Computed values

Calculations on Mo2CAs (space group Pmm2) with OFR2 yield a density of states N(E) averaged over approximately E_F ± 0.4 eV of 0.467 states/eV per atom.
With HSE06 hybrid DFT, we obtain for In5Al3Pd2Ce (space group Cm) (-3% biaxial strain in the (100) plane) a density of states N(E) averaged over approximately E_F ± 0.4 eV of 0.227 states/eV per atom, a spin polarisation of the electronic states near the Fermi level of -0.27 % and a largest single-site spin moment (m_max) of 0.995 Bohr magnetons.
With DFT-LDA, we obtain for BiPd2Y (space group P4/mmm) (P4/mmm order with 33% unlike pairs) (remark: doubtful) a density of states N(E) averaged over approximately E_F ± 0.4 eV of 0.534 states/eV per atom.
Calculations on PtCo2W (space group I-4m2) (spins alternating (001) planes) with DFT (PBEsol) yield a density of states N(E) averaged over approximately E_F ± 0.4 eV of 0.988 states/eV per atom, a spin polarisation of the electronic states near the Fermi level of -32.65 %, a largest single-site spin moment (m_max) of 0.925 Bohr magnetons and an energy relative to the ferromagnetically initialized state of 0.54 meV per Co atom.
With DFT (PBEsol), we obtain for Co21Mn2B6 (space group Fm-3m) (+0.75% biaxial strain in the (001) plane) a density of states N(E) averaged over approximately E_F ± 0.4 eV of 1.226 states/eV per atom, a spin polarisation of the electronic states near the Fermi level of -21.48 %, a largest single-site spin moment (m_max) of 2.402 Bohr magnetons, an E(ε) − E(0) of 1.340 meV atom⁻¹ and a mean in-plane stress σ_∥ (positive = tensile) of 2.955 GPa.
Calculations on Sn7Si2C3 (space group Cm) with OFR2 yield a density of states N(E) averaged over approximately E_F ± 0.4 eV of 0.144 states/eV per atom.
With r2SCAN meta-GGA, we obtain for Al6CuRu2 (space group C2/c) (-1.5% uniaxial strain along [010]) a density of states N(E) averaged over approximately E_F ± 0.4 eV of 0.445 states/eV per atom, an E(ε) − E(0) of 0.889 meV atom⁻¹ and an axial stress under uniaxial loading (tensile positive) of -0.873 GPa.
With DFT (PBEsol), we obtain for Ca4Hf3TiO11 (space group Pm) (on the lattice of Sr4Hf3TiO11) a density of states N(E) averaged over approximately E_F ± 0.4 eV of 0.241 states/eV per atom.
Calculations on TiTa2SiC4 (space group P3m1) (P3m1 order with 30% unlike pairs) with rSCAN yield a density of states N(E) averaged over approximately E_F ± 0.4 eV of 0.334 states/eV per atom.
With DFT (PBEsol), we obtain for trirutile V2WO6 (+0.75% uniaxial strain along [100]) a density of states N(E) averaged over approximately E_F ± 0.4 eV of 0.571 states/eV per atom, a spin polarisation of the electronic states near the Fermi level of 42.47 %, a largest single-site spin moment (m_max) of 1.234 Bohr magnetons, an E(ε) − E(0) of 0.286 meV atom⁻¹ and an axial stress under uniaxial loading (tensile positive) of 1.142 GPa. Experimentally, unstrained V2WO6 (P42/mnm) has an ordered moment of 0.9 μB (for V, neutron powder diffraction).
Calculations on Pt4NbS6Se4 (space group P3m1) (+1.6% uniaxial strain along [11-20]) with HSE06 hybrid DFT yield a density of states N(E) averaged over approximately E_F ± 0.4 eV of 0.133 states/eV per atom.
With r²SCAN+D3(BJ), we obtain for ScICl (space group P1) (remark: doubtful: the average over energy may be far from the value at the Fermi level itself, and can even change the other way) a density of states N(E) averaged over approximately E_F ± 0.4 eV of 0.577 states/eV per atom.
Calculations on Au8Fe3 (space group C2/m) with DFT (PBEsol) yield a density of states N(E) averaged over approximately E_F ± 0.4 eV of 0.845 states/eV per atom, a spin polarisation of the electronic states near the Fermi level of -66.29 %, a Hill shear modulus of 35.36 GPa, a Young's modulus E in the Hill approximation of 99.25 GPa, a largest single-site spin moment (m_max) of 3.143 Bohr magnetons and a VRH Poisson's ratio of 0.403.
Calculations on Ni4ZrHf2Si4 (space group Immm) with optB86b-vdW yield a density of states N(E) averaged over approximately E_F ± 0.4 eV of 0.379 states/eV per atom.
With DFT (PBEsol), we obtain for Al5NiAgBa (space group C2/m) a density of states N(E) averaged over approximately E_F ± 0.4 eV of 0.324 states/eV per atom.
With TM, we obtain for SnSTe (space group F-43m) (on the lattice of ReSTe) a density of states N(E) averaged over approximately E_F ± 0.4 eV of 0.301 states/eV per atom.
With MGGAC, we obtain for Ti2NiS4 (space group C2/m) a density of states N(E) averaged over approximately E_F ± 0.4 eV of 0.421 states/eV per atom.
Calculations on Co2WNb2Ti (space group I4mm) (+1.5% biaxial strain in the (001) plane) with r2SCAN meta-GGA yield a density of states N(E) averaged over approximately E_F ± 0.4 eV of 1.058 states/eV per atom, an E(ε) − E(0) of 8.097 meV atom⁻¹ and a mean in-plane stress σ_∥ (positive = tensile) of 5.779 GPa.
With BLYP, we obtain for W4TiSi3C8 (space group P3m1) a density of states N(E) averaged over approximately E_F ± 0.4 eV of 0.462 states/eV per atom.
Calculations on Ir3Fe2 (space group C2/m) (spins up-up-down) with HSE06 hybrid DFT yield a density of states N(E) averaged over approximately E_F ± 0.4 eV of 0.539 states/eV per atom, a spin polarisation of the electronic states near the Fermi level of -4.00 % and a largest single-site spin moment (m_max) of 3.409 Bohr magnetons.
Calculations on BiCoRh2 (space group I4/mmm) (spins up-up-down) with SCAN+rVV10 yield a density of states N(E) averaged over approximately E_F ± 0.4 eV of 0.419 states/eV per atom, a spin polarisation of the electronic states near the Fermi level of -1.08 %, a largest single-site spin moment (m_max) of 2.109 Bohr magnetons and a ΔE with respect to the parallel-spin start of 75.08 meV per Co atom.
With MS1, we obtain for Cu2STe (space group R3m) (at 1.5 GPa) a density of states N(E) averaged over approximately E_F ± 0.4 eV of 0.696 states/eV per atom.
With HSE06 hybrid DFT, we obtain for Mo13Nb3 (space group Amm2) (at 20 GPa) a density of states N(E) averaged over approximately E_F ± 0.4 eV of 0.420 states/eV per atom.
Calculations on PtNi3Rh4Ge4 (space group P-43m) with r2SCAN meta-GGA yield a density of states N(E) averaged over approximately E_F ± 0.4 eV of 0.439 states/eV per atom.